First-principles data

LiBeSb [P63mc] by r2SCAN → volume per atom 17.0 Å³ per atom; vs measured: volume = 16.78 Å³/atom (diffraction)
rock-salt ScS by AM05 → volume per atom 17.1 Å³ per atom; vs measured: volume = 17.23 Å³/atom (diffraction)
ScCu2InO4 (scandium copper indium oxide) [P-3m1] by LDA → volume per atom 12.8 Å³ per atom
Na6AgAuO2 (sodium silver gold oxide) [P-6m2] by r2SCAN → volume per atom 22.4 Å³ per atom
MnIn2 [P4/mmm] by LDA → volume per atom 19.9 Å³ per atom
SiCl3 [R-3] by rVV10 → volume per atom 28.0 Å³ per atom
hcp Ru [P63/mmc], -2% uniaxial strain along [1-100] by MS-PBEl → volume per atom 13.3 Å³ per atom; vs measured: unstrained Ru (P63/mmc): volume = 13.57 Å³/atom (diffraction)
Ta2TiVSi4 (tantalum titanium vanadium silicide) [Pmm2] by r2SCAN → volume per atom 14.9 Å³ per atom
AlPS4 [I-4], (001) biaxial strain, ε = +0.5% by rSCAN → volume per atom 22.7 Å³ per atom; vs measured: unstrained AlPS4 (P222): volume = 23.99 Å³/atom (diffraction)
ordered Mg0.75Zn0.25O [Cmmm], (001) biaxial strain, ε = -1% by SCAN+rVV10 → volume per atom 9.1 Å³ per atom
In6PAs4Sb [P3m1] by rSCAN → volume per atom 28.9 Å³ per atom
2H-WSe2, at a pressure of 3 GPa by rev-vdW-DF2 → volume per atom 19.5 Å³ per atom; vs measured: WSe2 (P63/mmc) at ambient pressure: volume = 20.15 Å³/atom (diffraction)
Zr2ZnAl3 [P63/mmc] by r2SCAN+D3(BJ)-ATM+SOC → volume per atom 17.1 Å³ per atom
ZrTi5W2Zn4 intermetallic [I4/mmm] by HSE06 → volume per atom 16.3 Å³ per atom
PbGe3Se2Te2 [Cm] by PBEsol → volume per atom 25.8 Å³ per atom
Ru8Ga intermetallic [I4/mmm] by PBEsol → volume per atom 13.5 Å³ per atom